When Y2GaAs (Cmcm) is calculated with r²SCAN+rVV10, the K0 is 77 GPa.

When the monoclinic BaIn₂F₈(100) surface (C2/m, No. 12) is calculated with DFT (r2SCAN), the valence band maximum below the vacuum level is 9.13 eV.

When a (10-10)-oriented surface of hexagonal NbS (niobium monosulfide) (P-6m2, No. 187) is calculated with DFT (PBEsol), the surface energy per unit area is 1.37 J/m^2.

When MgHg2Se2S (Cmc21) is calculated with HSE06+D3, the magnetic moment per atom is 0.00 μB/atom.

We ran hybrid DFT (HSE06) on orthorhombic W₁₁MoO₃₆ (Pmmm, No. 47) and found that its theoretical band-gap energy is 1.60 eV.

In experiments on NiSi (Pnma), the density is 5.97 g/cm³ (orthorhombic, calculated from X-ray lattice constants). We ran DFT (r2SCAN) on MnP-type NiSi (Pnma) and found that its density is 6.06 g/cm³, its signed distance to the hull of all other phases (positive above) is -28 meV atom⁻¹, its cohesive energy of the solid is 5.14 eV/atom and its density of states at the Fermi level is 0.25 per eV per atom.

We ran HSEsol on tetragonal LiCu₁₁Nb₄Te₁₆ (I-42m, No. 121) and found that its theoretical band-gap energy is 1.53 eV.

We ran r²SCAN+rVV10 on the (021) surface of SbBr3 (Pnma) and found that its surface energy per unit area is 0.18 J/m^2.

We ran r²SCAN+rVV10 on CuI3 (P2/c) and found that its density is 5.41 g/cm³ and its cohesive energy of the solid is 2.22 eV/atom.

When the triclinic LiGeTe₂(001) surface (P-1, No. 2) is calculated with DFT (r2SCAN), the ΔE_ads of undissociated CH₄ at the r²SCAN level is -0.15 eV.

As measured, Ca7Au3 (Pbca) has a volume of 31.17 Å³/atom (diffraction). We ran DFT (r2SCAN) on orthorhombic Ca₇Au₃ (Pbca, No. 61) and found that its cell volume per atom is 31.2 Å³ per atom.

We ran DFT (r2SCAN) on the monoclinic HfTi₃N(11-1) surface (C2/m, No. 12) and found that its surface energy per unit area is 1.99 J/m^2.

When hexagonal Zr₂GeTe (P6₃/mmc, No. 194) is calculated with DFT (r2SCAN), the K0 is 86 GPa.

We ran r²SCAN+rVV10 on orthorhombic Na₂ZnS₂ (Ibam, No. 72) and found that its heat of formation is -1.17 eV/atom.

We ran DFT (r2SCAN) on trigonal La₃MoSi₆O₁₈ (P3, No. 143) and found that its shear modulus of elasticity is 35 GPa and its E-modulus is 91 GPa.

When Sn2O3 (R-3) is calculated with DFT (r2SCAN), the magnetic moment per atom is 0.00 μB/atom.

We ran HSE06+D3 on tetragonal CdIn₂GeP₄ (I-42m, No. 121) and found that its theoretical direct band gap is 1.77 eV, its theoretical band gap including spin-orbit coupling is 1.75 eV, its density is 4.82 g/cm³ and its signed distance to the hull of all other phases (positive above) is 5 meV atom⁻¹.

When melilite-type Ba₂MgGe₂O₇ is calculated with hybrid DFT (HSE06), the theoretical direct band gap is 5.69 eV.

When interstitial Mg in diamond-cubic germanium is calculated with the study of a defect (r²SCAN, against HSE06's band edges), the defect formation energy for a midgap Fermi level, minimized over the allowed atomic chemical potentials is 2.51 eV and the interstitial formation energy at mid-gap (elemental reference) is 1.98 eV.

When the tetragonal Cr₂Mn₃Ga(110) surface (P4/mmm, No. 123) is calculated with DFT (r2SCAN), the surface energy per unit area is 1.30 J/m^2.

We ran DFT (r2SCAN) on the orthorhombic GdFeNi₄(021) surface (Cmmm, No. 65) and found that its surface energy per unit area is 2.14 J/m^2.

We ran r²SCAN+rVV10 on tetragonal Sr₂Au₂Bi (P4/mbm, No. 127) and found that its density is 9.24 g/cm³, its signed distance to the hull of all other phases (positive above) is 79 meV atom⁻¹, its cohesive energy of the solid is 3.61 eV/atom and its density of states at the Fermi level is 0.42 per eV per atom.

We ran DFT (r2SCAN) on tetragonal HoVO₄ (holmium orthovanadate) (I4₁/amd, No. 141) and found that its heat of formation is -3.32 eV/atom.

Experimentally, BaZnSnS4 (Fdd2) has a band gap of 3.25 eV (orthorhombic). When orthorhombic BaZnSnS₄ (Fdd2, No. 43) is calculated with hybrid DFT (HSE06), the theoretical band-gap energy is 3.42 eV.